Calculated properties

MnSiO$_{3}$ clinopyroxene
functional: optB86b-vdW
isotropic shear modulus: 40.5 GPa
isotropic Young's modulus: 105 GPa
isotropic Poisson's ratio: 0.295
elastic constant C11: 133 GPa
elastic constant C12: 57.4 GPa
elastic constant C13: 59.0 GPa

cubic CaB$_{6}$ [Pm$\bar{3}$m, #221]
functional: revPBE+D3
isotropic shear modulus: 88.4 GPa
isotropic Young's modulus: 223 GPa
isotropic Poisson's ratio: 0.260
elastic constant C11: 456 GPa
elastic constant C12: 4.5 GPa
elastic constant C13: 4.5 GPa
measured: Young's modulus = 451.11 GPa (293 K)

AlB2-type TaB$_{2}$
functional: HSE06+D3
isotropic shear modulus: 243 GPa
isotropic Young's modulus: 591 GPa
isotropic Poisson's ratio: 0.215
elastic constant C11: 696 GPa
elastic constant C12: 145 GPa
elastic constant C13: 228 GPa
measured: shear modulus = 228 GPa (powder), Young's modulus = 478 GPa (ceramic, 298 K, extrapolated to zero porosity)

zinc-blende InAs [F-43m]
functional: HSEsol
isotropic shear modulus: 31.3 GPa
isotropic Young's modulus: 80.6 GPa
isotropic Poisson's ratio: 0.288
elastic constant C11: 91.0 GPa
elastic constant C12: 49.3 GPa
elastic constant C13: 49.3 GPa
measured: shear modulus = 28 GPa, Young's modulus = 74 GPa, Poisson's ratio = 0.282 (isotropic average of measured elastic constants), C11 = 83.29 GPa, C12 = 45.26 GPa (single crystal, 293 K)

half-Heusler NbFeSb
functional: rVV10
isotropic shear modulus: 76.7 GPa
isotropic Young's modulus: 198 GPa
isotropic Poisson's ratio: 0.292
elastic constant C11: 294 GPa
elastic constant C12: 90.7 GPa
elastic constant C13: 90.7 GPa

1T-TiSe$_{2}$
functional: optB86b-vdW
isotropic shear modulus: 26.1 GPa
isotropic Young's modulus: 63.8 GPa
isotropic Poisson's ratio: 0.222
elastic constant C11: 113 GPa
elastic constant C12: 25.4 GPa
elastic constant C13: 16.3 GPa
measured: C11 = 120 GPa (trigonal, single crystal, inelastic neutron scattering), C12 = 42 GPa

A-La$_{2}$O$_{3}$
functional: AM05
isotropic shear modulus: 41.1 GPa
isotropic Young's modulus: 111 GPa
isotropic Poisson's ratio: 0.345
elastic constant C11: 209 GPa
elastic constant C12: 126 GPa
elastic constant C13: 82.5 GPa

NaCl-type LaS
functional: revTPSS
isotropic shear modulus: 40.8 GPa
isotropic Young's modulus: 106 GPa
isotropic Poisson's ratio: 0.293
elastic constant C11: 212 GPa
elastic constant C12: 21.8 GPa
elastic constant C13: 21.8 GPa

antifluorite Na$_{2}$S
functional: HSEsol
isotropic shear modulus: 19.6 GPa
isotropic Young's modulus: 48.6 GPa
isotropic Poisson's ratio: 0.239
elastic constant C11: 58.4 GPa
elastic constant C12: 17.4 GPa
elastic constant C13: 17.4 GPa
measured: C11 = 81.4 GPa (antifluorite), C12 = 33.4 GPa (antifluorite)

orthorhombic Re$_{2}$P [Pnma, #62]
functional: optB86b-vdW
isotropic shear modulus: 188 GPa
isotropic Young's modulus: 469 GPa
isotropic Poisson's ratio: 0.246
elastic constant C11: 644 GPa
elastic constant C12: 208 GPa
elastic constant C13: 196 GPa

naquite (FeSi)
functional: vdW-DF3-opt2
isotropic shear modulus: 144 GPa
isotropic Young's modulus: 355 GPa
isotropic Poisson's ratio: 0.233
elastic constant C11: 390 GPa
elastic constant C12: 138 GPa
elastic constant C13: 138 GPa
measured: shear modulus = 116.5 GPa (ultrasonic interferometry with synchrotron X-rays), Young's modulus = 312 GPa (polycrystal, 273 K, flexural resonance), C11 = 316.7 GPa (single crystal, 300 K), C12 = 112.9 GPa (single crystal, 292.8 K, ultrasonic pulse-echo)

C15 CaAl$_{2}$
functional: PBE+D3
isotropic shear modulus: 46.0 GPa
isotropic Young's modulus: 110 GPa
isotropic Poisson's ratio: 0.200
elastic constant C11: 123 GPa
elastic constant C12: 30.2 GPa
elastic constant C13: 30.2 GPa
measured: Young's modulus = 85.5 GPa (nanoindentation), C11 = 97 GPa

rock-salt EuTe [Fm$\bar{3}$m, #225]
functional: vdW-DF2
isotropic shear modulus: 21.5 GPa
isotropic Young's modulus: 52.4 GPa
isotropic Poisson's ratio: 0.219
elastic constant C11: 77.5 GPa
elastic constant C12: 7.8 GPa
elastic constant C13: 7.8 GPa
measured: C11 = 93.6 GPa (77.6 K), C12 = 6.7 GPa (77.6 K)

CsCl-type TiFe
functional: r2SCAN+rVV10
isotropic shear modulus: 119 GPa
isotropic Young's modulus: 302 GPa
isotropic Poisson's ratio: 0.262
elastic constant C11: 434 GPa
elastic constant C12: 99.8 GPa
elastic constant C13: 99.8 GPa
measured: C11 = 310 GPa (B2 (CsCl type), ultrasonic resonance and velocity), C12 = 86 GPa (B2 (CsCl type), ultrasonic resonance and velocity)

monoclinic LaPO$_{4}$
functional: HSEsol
isotropic shear modulus: 56.8 GPa
isotropic Young's modulus: 147 GPa
isotropic Poisson's ratio: 0.297
elastic constant C11: 267 GPa
elastic constant C12: 75.9 GPa
elastic constant C13: 72.9 GPa
measured: shear modulus = 58 GPa (polycrystal), Young's modulus = 140 GPa (monazite), Poisson's ratio = 0.28 (monazite)

Al2SiO4(OH)2 [Pnma]
functional: rev-vdW-DF2
isotropic shear modulus: 102 GPa
isotropic Young's modulus: 251 GPa
isotropic Poisson's ratio: 0.228
elastic constant C11: 330 GPa
elastic constant C12: 78.6 GPa
elastic constant C13: 119 GPa